1. ScInAl2N4 (C2/m), Pb substituting for Al, 1 in 8: HISS calculated width of the largest electronic gap close to E_F 2.249 eV, calculated gap between the highest occupied and lowest unoccupied levels 0.854 eV, total magnetic moment per cell 1 μB, max. atomic spin moment m_s 0.228 μB
2. Hg2Zn3Se4Te (Cm), Al substituting for Hg (site 2 of 2), 1 in 6: HSE06 calculated width of the largest electronic gap close to E_F 0.652 eV, calculated gap between the highest occupied and lowest unoccupied levels 0.000 eV
3. NiMoF6 (R-3, No. 148): HSE06 (remark: doubtful) calculated width of the largest electronic gap close to E_F 2.287 eV
4. W2Se3Te (Pmm2, No. 25), substitutional Bi on the Te site (BiTe), sublattice concentration 1/4: r²SCAN+rVV10 (remark: doubtful: the moment doesn't fit the electron count, so bands are partly filled on this k-mesh) calculated width of the largest electronic gap close to E_F 0.557 eV, calculated gap between the highest occupied and lowest unoccupied levels 0.000 eV
5. scheelite-type scandium orthovanadate, Na replacing Sc, substituted fraction x = 1/4: HSE06 calculated width of the largest electronic gap close to E_F 1.579 eV, calculated gap between the highest occupied and lowest unoccupied levels 1.483 eV, total magnetic moment per cell 2 μB, max. atomic spin moment m_s 0.617 μB [measured: undoped ScVO4 (I41/amd): optical gap 3.49 eV (77 K, lowest band of the luminescence excitation spectrum)]
6. Ba2AgO6I (R-3, No. 148), neutral vacant Ba site (VBa), simulation box of 40 atoms: PBEsol (remark: doubtful: the moment doesn't fit the electron count, so bands are partly filled on this k-mesh) calculated width of the largest electronic gap close to E_F 0.353 eV, calculated gap between the highest occupied and lowest unoccupied levels 0.000 eV
7. Ruddlesden-Popper Sr2TiO4, substitutional Se on the O site (SeO) (next to 1 Ti), 2.78% Se-doped: HSE06 calculated width of the largest electronic gap close to E_F 3.021 eV, calculated gap between the highest occupied and lowest unoccupied levels 3.021 eV [measured: Sr2TiO4 (I4/mmm): optical gap 3.46 eV (from a Tauc plot for an indirect gap, at an unstated temperature, by diffuse reflectance, on a powder)]
8. MgCd6Te7 (Cm, No. 8): DD-r²SCANH calculated width of the largest electronic gap close to E_F 1.938 eV, calculated gap between the highest occupied and lowest unoccupied levels 1.938 eV
9. SrSnS3 (Cmcm, No. 63), neutral S interstitial (S_i), simulation box of 30 atoms: HSE06 calculated width of the largest electronic gap close to E_F 1.285 eV, calculated gap between the highest occupied and lowest unoccupied levels 1.285 eV
10. GaAlBP3 (P3m1, No. 156), neutral vacant P site (VP) (site 1 of 6), simulation box of 48 atoms: HSE06 calculated width of the largest electronic gap close to E_F 0.256 eV, calculated gap between the highest occupied and lowest unoccupied levels 0.256 eV, total magnetic moment per cell 1 μB, max. atomic spin moment m_s 0.351 μB
11. ZnGeO3 ilmenite, substitutional Fe on the Ge site (FeGe), sublattice concentration 1/8: DD-r²SCANH (remark: doubtful: the run may have ended in a false, metastable or unconverged electronic or spin state) calculated width of the largest electronic gap close to E_F 3.306 eV, calculated gap between the highest occupied and lowest unoccupied levels 0.000 eV
12. antiperovskite Rb3AuO (Pm-3m), Cl substituting for O, 1 in 7: PBEsol calculated width of the largest electronic gap close to E_F 0.371 eV, calculated gap between the highest occupied and lowest unoccupied levels 0.000 eV
13. AgSAsO (P21, No. 4), neutral As-on-S antisite (AsS) (site 1 of 2), simulation box of 32 atoms: PBEsol calculated width of the largest electronic gap close to E_F 1.241 eV, calculated gap between the highest occupied and lowest unoccupied levels 0.000 eV
14. zinc-blende CdS (F-43m, No. 216): HSE06 calculated width of the largest electronic gap close to E_F 2.109 eV, calculated gap between the highest occupied and lowest unoccupied levels 2.109 eV [measured: band gap 2.42 eV (sphalerite, 298 K)]
15. Cd6SeTe5 (R3, No. 146): r²SCAN-L calculated width of the largest electronic gap close to E_F 0.964 eV, calculated gap between the highest occupied and lowest unoccupied levels 0.964 eV
16. MgLa2TiO6 (C2/m, No. 12), neutral vacant O site (VO) (5-fold site), simulation box of 30 atoms: DSH calculated width of the largest electronic gap close to E_F 3.631 eV, calculated gap between the highest occupied and lowest unoccupied levels 2.227 eV
17. In3Ga4P3As4 (R3m, No. 160), substitutional Ge on the In site (GeIn) (next to 4 As), sublattice concentration 1/9: HSE06 calculated width of the largest electronic gap close to E_F 0.775 eV, calculated gap between the highest occupied and lowest unoccupied levels 0.000 eV
18. Pb7STe6 (C2/m, No. 12): HSE06 calculated width of the largest electronic gap close to E_F 1.074 eV, calculated gap between the highest occupied and lowest unoccupied levels 1.074 eV
19. anti-CdCl2-type Cs2O (R-3m): HSE06 calculated width of the largest electronic gap close to E_F 1.956 eV, calculated gap between the highest occupied and lowest unoccupied levels 1.956 eV [measured: band gap 2.0 eV]
20. RuAl2 (Fddd, No. 70): HISS calculated width of the largest electronic gap close to E_F 0.754 eV, calculated gap between the highest occupied and lowest unoccupied levels 0.754 eV [measured: band gap 0.3 eV (polycrystal, 95% dense, Arrhenius fit of resistivity above 500 K)]
21. zircon (ZrSiO4), substitutional As on the O site (AsO), sublattice concentration 1/32: HSE06 calculated width of the largest electronic gap close to E_F 2.109 eV, calculated gap between the highest occupied and lowest unoccupied levels 2.109 eV, total magnetic moment per cell 1 μB, max. atomic spin moment m_s 0.335 μB [measured: undoped ZrSiO4 (body-centred tetragonal, I41/amd): band gap 6.5 eV (approximate)]
22. ZrSnS3Se (Cm), neutral Zr vacancy, 36-atom cell: HSE06+D3(BJ) calculated width of the largest electronic gap close to E_F 0.945 eV, calculated gap between the highest occupied and lowest unoccupied levels 0.945 eV
23. CuBiMo2O8 (P1, No. 1), neutral Bi-on-Mo antisite (BiMo) (5-fold site), simulation box of 36 atoms: DD-PBE0 (remark: doubtful) calculated width of the largest electronic gap close to E_F 1.495 eV
24. K2InBiBr6 (R3, No. 146): HSE06 calculated width of the largest electronic gap close to E_F 2.470 eV, calculated gap between the highest occupied and lowest unoccupied levels 2.470 eV
25. Mo2Se3Te (R3m, No. 160), neutral vacant Te site (VTe), simulation box of 24 atoms: HSE06 calculated width of the largest electronic gap close to E_F 0.786 eV, calculated gap between the highest occupied and lowest unoccupied levels 0.786 eV [measured: Mo2Se3Te (alloy, P63/mmc): optical gap 1.42 eV (1 layer, photoluminescence peak)]
26. Ca2Zn2As3 (P-1, No. 2), substitutional In on the Zn site (InZn) (site 1 of 2), sublattice concentration 1/8: HSE06 calculated width of the largest electronic gap close to E_F 0.376 eV, calculated gap between the highest occupied and lowest unoccupied levels 0.000 eV
27. MoTlOI4 (P1), neutral I-on-Tl antisite, 28-atom cell: HSE06 (remark: not the ground state; doubtful) calculated width of the largest electronic gap close to E_F 0.327 eV, calculated gap between the highest occupied and lowest unoccupied levels 0.327 eV, total magnetic moment per cell 2 μB, max. atomic spin moment m_s 0.859 μB
28. KNaTiF6 (P312, No. 149), neutral interstitial O (O_i), simulation box of 27 atoms: HSE06 calculated width of the largest electronic gap close to E_F 5.195 eV, calculated gap between the highest occupied and lowest unoccupied levels 5.195 eV
29. Ca6SnO8 (Fm-3m, No. 225), substitutional H on the O site (HO) (6-fold site), sublattice concentration 1/16: HSE06 calculated width of the largest electronic gap close to E_F 4.455 eV, calculated gap between the highest occupied and lowest unoccupied levels 0.000 eV
30. wurtzite ZnSe (P63mc), Pb substituting for Zn, 1 in 18: RS-DDH calculated width of the largest electronic gap close to E_F 1.706 eV, calculated gap between the highest occupied and lowest unoccupied levels 1.706 eV [measured: undoped ZnSe (wurtzite, P63mc): band gap 2.8 eV]
31. CsLiCd3O4 (Cm, No. 8), neutral vacant O site (VO) (site 3 of 4), simulation box of 27 atoms: HSE06 calculated width of the largest electronic gap close to E_F 2.019 eV, calculated gap between the highest occupied and lowest unoccupied levels 2.019 eV
32. BiInO3 (Pnma, No. 62), substitutional Cd on the Bi site (CdBi), sublattice concentration 1/8: HISS calculated width of the largest electronic gap close to E_F 2.898 eV, calculated gap between the highest occupied and lowest unoccupied levels 1.377 eV, total magnetic moment per cell 1 μB, max. atomic spin moment m_s 0.220 μB